| crystal | symmetry | system | theory | calculated energy band gap [eV] | measured |
|---|---|---|---|---|---|
| TiO2 | P3221 | - | PBE+U | 3.53 | TiO2 (phase not stated): band gap 3.0 eV (bulk) |
| LiZnPS₄ | I-4, #82 | -1.5% (001) biaxial strain | DFT-LDA | 2.50 | unstrained LiZnPS4 (I-4): band gap 3.38 eV (powder, optical gap) |
| ordered ZnS₀.₅Se₀.₅ | R3m, #160 | - | PBE0@PBE | 3.31 | - |
| PbBaZr₂O₆ (lead barium zirconium oxide) | P4/mmm, #123 | [100] axis strained by +2%, remaining dimensions unchanged | HSE06 hybrid DFT | 4.50 | - |
| ZnCdSnO3 | P4mm | - | HSE06 hybrid DFT | 0.60 | - |
| TiIrPd₂Si₄ (titanium iridium palladium silicide) | Pm, #6 | - | DFT (PBEsol) | 0.00 | - |
| CaF₂ (calcium fluoride) | Fm-3m, #225 | - | DFT (PBE) | 7.03 | band gap 12.0 eV |
| MoSSe | P-3m1, #164 | - | DFT-LDA | 0.46 | MoSSe (P3m1): band gap 1.96 eV (film, 1 layer, 13 K, scanning tunnelling spectroscopy) |
| CdCl₂ (cadmium chloride) | R-3m, #166 | +2% (0001) biaxial strain | GW (G0W0 from PBE) | 5.21 | unstrained CdCl2 (R-3m): band gap 6.4 eV (single crystal, near-normal-incidence reflectance) |
| Sr₂RhO₂S₂ | Imm2, #44 | +1% (001) biaxial strain | DFT (PBE) | 0.00 | - |
| ScPb₂NbO₆ (scandium lead niobium oxide) | Amm2, #38 | +2% (001) biaxial strain | PBE0 | 4.47 | unstrained ScPb2NbO6 (alloy, Pm-3m): band gap 3.2 eV (optical absorption edge) |
| Li₂BiNbO₆ (lithium bismuth niobium oxide) | R3, #146 | at the lattice parameters of Li₂TaNbO₆ | PBEsol0 | 3.64 | - |